SiH3OH···N≡C(CH3) by B3LYP-D3(BJ) -> donor X–H bond elongation 1.11 pm
AcNiGe2 (Pmmn), (103) surface, no spin by DFT (r2SCAN) -> surface energy σ 0.99 J m-2
anti-CdCl2-type yttrium hypocarbide by r²SCAN+rVV10 -> V/N 22.9 Å3/atom [lab value: volume = 22.71 Å³/atom (diffraction)]
Al1 Th1 (No. 63) by DFT-PBE -> V/N 26.7 Å3/atom
La2CoPd (Amm2) by DFT (r2SCAN) -> V/N 24.3 Å3/atom
4H polytype of SiC containing 10^19.6 Al dopant atoms/cm³ after 1800 °C growth in a 10^−1 bar hydrogen ambient with anion share 1 followed by annealing at 1200 °C by HSE06 with charged-cell correction (remark: hydrogen from H2 or its compound with the anion, whichever gives it the lower chemical potential) -> acceptor ionization energy 0.213 eV
K2SnTeO6 (R3) by DFT (r2SCAN) -> formation energy -1.67 eV atom⁻¹
2:1 mixed CN/CF3 monolayer on −3% strained Si(111) by VASP (PBE) -> grafting energy E_graft 0.488 eV per site, depth of the valence band maximum below the vacuum level 7.99 eV, electron affinity 7.78 eV
Hf2 In1 O8 Sb1 (No. 15) by hybrid DFT (HSE06) -> computed Eg 5.12 eV
A-type americium(III) oxide by DFT (r2SCAN) -> volumetric mass density 11.99 g/cm^3, formation energy ΔEcp relative to the most competing phases 26 meV per atom, atomization energy per atom 5.81 eV atom⁻¹ [lab value: density = 11.77 g/cm³ (hexagonal, 298 K)]
Rb2CF6 (P-421m) by DFT (r2SCAN) -> V/N 17.4 Å3/atom
ReP2 (Pnnm), (110) surface by DFT (r2SCAN) -> surface energy σ 1.00 J m-2
B6 Mo1 Nb1 Ti1 (No. 160) by DFT (r2SCAN) -> magnetic moment 0.00 μB/atom
Mn4Cu3As4 (Pm) by DFT (r2SCAN) -> volumetric mass density 6.75 g/cm^3, formation energy ΔEcp relative to the most competing phases 54 meV per atom, atomization energy per atom 3.55 eV atom⁻¹, total density of states (TDOS) at EF 0.29 per eV per atom
Mg2 Ni1 Si1 (No. 194) by DFT (r2SCAN) -> V/N 16.1 Å3/atom
cubic (3C) AlGaN2 film 10 microns thick with a dopant density of 1 x 10^16 cm^-3 by VASP (PBE) -> VBR 1520 V, critical breakdown field 2.55 MV/cm, log₁₀ tunnelling current density at breakdown -5.66 A/cm², E(αn = 10⁴ cm⁻¹) 3.42 MV/cm
InSe: monolayer InSe with 3 S added and 1 Se removed, structure 7a15b4 by our DFT code (PBEsol) -> energy difference ΔE with respect to the starting configuration -1.82 eV
3C-AlGa3N4 (10 µm thick, doping 7e15 cm⁻³) by DFT-PBEsol -> energy relative to the constituent binaries 11.9 meV per atom
WSe2, doped with 10^19 cm⁻³ Nb, grown at 1000 °C with anion share 0.3 and 10^−3.5 bar of hydrogen, annealed at 425 °C by HSE06 defect energies with mass action (remark: in holes, at the solubility limit) -> log10 of the doping limit in cm⁻³ 20.96
cation-first Ga2In2P3As-on-GaAs heterojunction at a strain of −1% by VASP (PBE) (remark: positive if it keeps its carrier in the second material) -> offset between the valence band maxima 0.211 eV, CBO 0.0456 eV
magnetoplumbite-type CA6 by DFT (r2SCAN) -> computed minimum vertical gap between the valence and conduction bands 5.42 eV
NpGe3 (Pm-3m) by DFT (r2SCAN) -> V/N 19.2 Å3/atom
BaY2O4 (barium yttrium oxide) (No. 62) by DFT (r2SCAN) -> volumetric mass density 5.77 g/cm^3, formation energy ΔEcp relative to the most competing phases -29 meV per atom, atomization energy per atom 6.68 eV atom⁻¹
ScNiRu (Imma) by DFT (r2SCAN) -> magnetic moment 0.00 μB/atom